With r2SCAN, we obtain for K2CaSnO4 (space group P2/m) a lattice constant a of 5.836 Å, a lattice constant b of 3.333 Å and a lattice constant c of 6.429 Å.
With r2SCAN, we obtain for an In-on-Ge substitution in Ti4C3Ge MAX phase (25% In doping) a lattice constant a of 3.094 Å, a lattice constant c of 23.05 Å, a mean distance from the doped site to its 12 nearest neighbours of 3.058 Å and a change in volume per atom of 1.761 %.
Calculations on a Cr-on-vanadium substitution in V2PtSi2 (space group P4/mbm) (1 in every 12 substituted) with PBEsol yield a lattice constant a of 6.181 Å, a lattice constant c of 3.459 Å, a mean distance from the doped site to its 6 nearest neighbours of 2.498 Å and a change in volume per atom of -0.111 %.
Calculations on Zn substituting for Ni (site 5 of 6) in Ni15Sn4Sb (space group P4/mmm) (6.67% Zn) with r2SCAN yield a lattice constant a of 3.691 Å, a lattice constant c of 18.73 Å, a mean distance from the doped site to its 12 nearest neighbours of 2.673 Å and a change in volume per atom of 1.784 %.
With HSE06, we obtain for Mg5SbZn3S9 (space group P1) (far pair) a lattice constant a of 8.857 Å, a lattice constant b of 8.870 Å, a lattice constant c of 11.26 Å and a shortest distance between the two Sb atoms of 5.274 Å.
With r2SCAN, we obtain for a S-on-O substitution (next to 6 Sr) in ordered Ba0.25Sr0.75O (space group Pm-3m) (1 in every 16 substituted) a lattice constant a of 5.331 Å, a mean distance from the doped site to its 6 nearest neighbours of 2.839 Å and a change in volume per atom of 3.420 %.
With r2SCAN, we obtain for InAlO3 (space group R3) a lattice constant a of 5.087 Å and a lattice constant c of 14.95 Å.
Calculations on Mg2CdO3 (space group Cc) with HSE06 yield a lattice constant a of 5.774 Å, a lattice constant b of 10.06 Å, a lattice constant c of 5.740 Å, a density of 4.400 g/cm³, a mean distance to the nearest neighbour of 2.005 Å and a β of the conventional cell of 108.9 °.
Calculations on FeCoPd2P2 (space group P-4m2) with r2SCAN yield a lattice constant a of 3.610 Å and a lattice constant c of 5.763 Å.
Calculations on a Sb-on-Te substitution (3-fold site) in In2Te3 (space group Cm) (1 in every 21 substituted) with PBEsol yield a lattice constant a of 7.512 Å, a lattice constant b of 13.09 Å, a lattice constant c of 4.317 Å, a mean distance from the doped site to its 3 nearest neighbours of 2.805 Å and a change in volume per atom of -0.705 %.
Calculations on an Ir-on-Si substitution in fluorite-type NiSi2 (1 in every 16 substituted) with r2SCAN yield a lattice constant a of 5.392 Å, a mean distance from the doped site to its 4 nearest neighbours of 2.489 Å and a change in volume per atom of 0.167 %.
Calculations on a Ga-on-Co substitution (site 2 of 2) in RhCo2Ni3Al6 (space group Amm2) (1 in every 4 substituted) with r2SCAN yield a lattice constant a of 2.927 Å, a lattice constant b of 5.815 Å, a lattice constant c of 17.29 Å, a mean distance from the doped site to its 8 nearest neighbours of 2.585 Å and a change in volume per atom of 3.391 %.
With r2SCAN, we obtain for an In-on-Sn substitution in ordered Sn0.125Ge0.75Si0.125 (space group Pm) (1 in every 4 substituted) a lattice constant a of 7.068 Å, a lattice constant b of 4.043 Å, a lattice constant c of 7.085 Å, a mean distance from the doped site to its 4 nearest neighbours of 2.567 Å and a change in volume per atom of -0.353 %.
Calculations on Mg6ZnGa (space group Fmmm) with r2SCAN yield a lattice constant a of 6.400 Å, a lattice constant b of 8.123 Å and a lattice constant c of 12.45 Å.
Calculations on UV2O6 (space group P-31m) with PBEsol yield a lattice constant a of 4.927 Å, a lattice constant c of 4.808 Å, a density of 7.162 g/cm³, a mean distance to the nearest neighbour of 1.969 Å and a shortest distance between two atoms of 1.946 Å. Experimentally, it has a = 4.986, c = 4.755 Å (diffraction).
With r2SCAN, we obtain for CaPt2B2C (space group I4/mmm) a lattice constant a of 3.822 Å and a lattice constant c of 10.61 Å.
With r2SCAN, we obtain for O substituting for S (site 2 of 4) in Cd8S4SeTe3 (space group Pm) (1 in 8) a lattice constant a of 10.27 Å, a lattice constant b of 4.328 Å, a lattice constant c of 10.29 Å, a mean distance from the doped site to its 4 nearest neighbours of 2.278 Å and a change in volume per atom of -2.619 %.
With r2SCAN, we obtain for beta-RbSiH3 a lattice constant a of 4.946 Å, a lattice constant b of 5.513 Å and a lattice constant c of 7.107 Å.
Calculations on a Hf-on-Sn substitution in Sr2SnO4 (space group Cmce) (1 in every 4 substituted) with HSE06 yield a lattice constant a of 5.721 Å, a lattice constant b of 12.52 Å, a lattice constant c of 5.823 Å, a mean distance from the doped site to its 6 nearest neighbours of 2.067 Å and a change in volume per atom of 0.582 %.
Calculations on a Ta-on-Nb substitution (site 2 of 4) in NbGeC2 (space group P3m1) (25% Ta doping) with r2SCAN yield a lattice constant a of 3.302 Å, a lattice constant c of 22.27 Å, a mean distance from the doped site to its 4 nearest neighbours of 2.064 Å and a change in volume per atom of -0.076 %.
With r2SCAN, we obtain for In substituting for Mo in A15 Mo3Ge (space group Pm-3n) (1 in 24) a lattice constant a of 4.957 Å, a mean distance from the doped site to its 14 nearest neighbours of 2.918 Å and a change in volume per atom of 1.397 %.
With HSE06, we obtain for As substituting for Te in Rb2ZnTe2 (space group Ibam) (1 in 12) a lattice constant a of 7.587 Å, a lattice constant b of 14.64 Å, a lattice constant c of 7.060 Å, a mean distance from the doped site to its 2 nearest neighbours of 2.510 Å and a change in volume per atom of -0.811 %.
Calculations on a Mg-on-Ti substitution (13-fold site) in ordered Zr0.5Ti1.5Ru (space group P4/mmm) (1 in every 12 substituted) with r2SCAN yield a lattice constant a of 3.087 Å, a lattice constant c of 10.28 Å, a mean distance from the doped site to its 13 nearest neighbours of 2.958 Å and a change in volume per atom of 1.087 %.
Calculations on Ga6AlSn (space group P4/mmm) with PBEsol yield a lattice constant a of 4.129 Å and a lattice constant c of 8.790 Å.
With r2SCAN, we obtain for a Ta-on-vanadium substitution (site 1 of 3) in NbVNi (space group Amm2) (1 in every 12 substituted) a lattice constant a of 8.073 Å, a lattice constant b of 4.896 Å, a lattice constant c of 8.497 Å, a mean distance from the doped site to its 6 nearest neighbours of 2.532 Å and a change in volume per atom of 1.144 %.
With r2SCAN, we obtain for Fe3H4O2F8 (space group C2/m) (remark: not the ground state) a lattice constant a of 7.527 Å, a lattice constant b of 7.371 Å and a lattice constant c of 7.382 Å.
With r²SCAN+rVV10, we obtain for 1T-PtSe2 (space group P-3m1) a lattice constant a of 3.730 Å and a lattice constant c of 5.329 Å. As measured, it has a = 3.728, c = 5.081 Å (1T).
With r2SCAN, we obtain for AgCu3Al12 (space group Fmmm) a lattice constant a of 5.584 Å, a lattice constant b of 5.586 Å and a lattice constant c of 30.80 Å.
Calculations on ScRhGaAl4 (space group P4/mmm) with r2SCAN yield a lattice constant a of 4.187 Å and a lattice constant c of 6.687 Å.
With PBEsol, we obtain for Zn2Ga3AlIn2 (space group C2/m) a lattice constant a of 6.010 Å, a lattice constant b of 16.43 Å, a lattice constant c of 4.249 Å, a density of 6.665 g/cm³, a mean distance to the nearest neighbour of 2.916 Å and a mean distance from Al to its 12 nearest neighbours of 3.005 Å.
Calculations on an Al-on-Ni substitution in KNi2Sb2P2 (space group Immm) (12.5% Al doping) with r2SCAN yield a lattice constant a of 6.265 Å, a lattice constant b of 7.045 Å, a lattice constant c of 7.226 Å, a mean distance from the doped site to its 2 nearest neighbours of 2.367 Å and a change in volume per atom of 2.050 %.
With r2SCAN, we obtain for Au substituting for Cu in CuPbF6 (space group P-1) (1 in 4) a lattice constant a of 5.092 Å, a lattice constant b of 5.138 Å, a lattice constant c of 5.625 Å, a mean distance from the doped site to its 6 nearest neighbours of 2.230 Å and a change in volume per atom of 3.501 %.